trigonal V2CoNi2Si4 (space group P3m1, trigonal)
functional: HSE06
calculated bandgap energy: 0.0 eV

Cr23C6 (space group Fm-3m), Au substituting for Cr (4-fold site), 1 in 23
functional: r2SCAN
substitution energy: 0.9 eV

orthorhombic NbIr (space group Pmma, orthorhombic), substitutional molybdenum on the niobium site (MoNb) (site 2 of 2), 1 of 12 replaced
functional: r²SCAN+SOC
remark: doubtful: it includes the strain energy of another functional's geometry
substitution energy: 0.4 eV

cubic VCr(111) surface (space group Fd-3m, cubic), t_film = 6.6 Å
functional: HSE06
E_vac − E_F: 4.3 eV

K2IrO4 (space group C2/m), neutral Ir vacancy, 28-atom cell, from the pure elements
functional: r2SCAN
E_form: 7.6 eV

rhombohedral CoCu6Al(11-20) surface (space group R-3m, rhombohedral), t_film = 10.1 Å
functional: HISS
total magnetic moment per atom: 0.2 μ_B/atom

orthorhombic Ir2RhAl8 (space group Immm, orthorhombic)
functional: PET-OMat-S (machine-learned potential)
cell volume per atom: 15 Å³ per atom

monoclinic Zr2TiTe6 (space group C2/m, monoclinic), sheet, 2-layer
functional: rMS-RPBEl
E_vac − E_F: 4.8 eV

ScOBr, substitutional lutetium on the scandium site (LuSc) in a sheet, 1 of 8 replaced
functional: HSEsol
calculated width of the largest electronic gap close to E_F: 4.795 eV
calculated gap between the highest occupied and lowest unoccupied levels: 4.795 eV

tetragonal LaPtAs(110) surface (space group I4_1md, tetragonal), t_film = 7.4 Å
functional: PET-OMat-S (machine-learned potential)
E_surf: 0.9 J/m²

GaSF, neutral S vacancy in a sheet, 48-atom cell, from the pure elements
functional: WC
remark: doubtful: it includes the strain energy of another functional's geometry
E_form: 3.1 eV

orthorhombic SrCaZnAs2 (space group Cmc2_1, orthorhombic), substitutional antimony on the arsenic site (SbAs) (6-fold site), 1 of 12 replaced
functional: MGGAC
calculated width of the largest electronic gap close to E_F: 1.407 eV
calculated gap between the highest occupied and lowest unoccupied levels: 1.407 eV

MgYAuCu, (110) film, thickness ≈ 7 Å, Pd substituted for the outermost Au
functional: optB88-vdW
remark: doubtful
E_vac − E_F: 3.5 eV

tetragonal YTaO4 (space group I4_1/a, tetragonal)
functional: HSE06
cell volume per atom: 12 Å³ per atom
expt.: YTaO4 (P2/c): volume 12.22 Å³/atom (diffraction)

orthorhombic Mo2Si3C5(010) surface (space group Imm2, orthorhombic), t_film = 7.6 Å
functional: MS1
DOS within ~0.2 eV of E_F: 0.282 states/eV per atom

tetragonal BeZnS2 (space group I-42d, tetragonal), neutral vacancy on the zinc sublattice (VZn), 32-atom cell, chemical potentials of the pure elements
functional: r2SCAN
E_form: 4.3 eV

tetragonal NaAlSe2 (space group I-42d, tetragonal)
functional: PET-OMat-S (machine-learned potential)
remark: without LO-TO splitting
highest Γ-point phonon frequency: 364 cm^-1

tetragonal Ta3Mo4Cr(110) surface (space group P4/mmm, tetragonal), t_film = 4.5 Å
functional: PBEsol
calculated bandgap energy: 0.0 eV

trigonal Al (space group P31m, trigonal), substitutional lead atom (PbAl) (site 1 of 4), 1 of 54 replaced
functional: HSE06
substitution energy: 1.5 eV

In5PAs2Sb2 (space group Imm2), (100) surface, 4.4 Å film
functional: HISS+SOC
calculated lowest direct bandgap: 2.185 eV

Cu2MoCl6, neutral vacancy on the chlorine sublattice (VCl) in a sheet, 36 atoms per supercell
functional: r²SCAN+D3(BJ)
total spin magnetic moment of the cell: 9 μ_B
maximum local spin moment: 1.962 μ_B

tetragonal ordered Cd0.2Hg0.8Se0.4Te0.6(100) surface (space group I-4m2, tetragonal), t_film = 9.0 Å
functional: HSE06
ionization energy: 5.6 eV

triclinic YAu3Ga2 (space group P-1, triclinic), neutral native gallium interstitial (Ga(i)), 24 atoms per supercell
functional: r2SCAN
DOS within ~0.4 eV of E_F: 0.318 states/eV per atom

Ti5P3 (space group P63/mcm), neutral Ti vacancy (5-fold site), 32-atom cell
functional: TM
DOS within ~0.4 eV of E_F: 0.738 states/eV per atom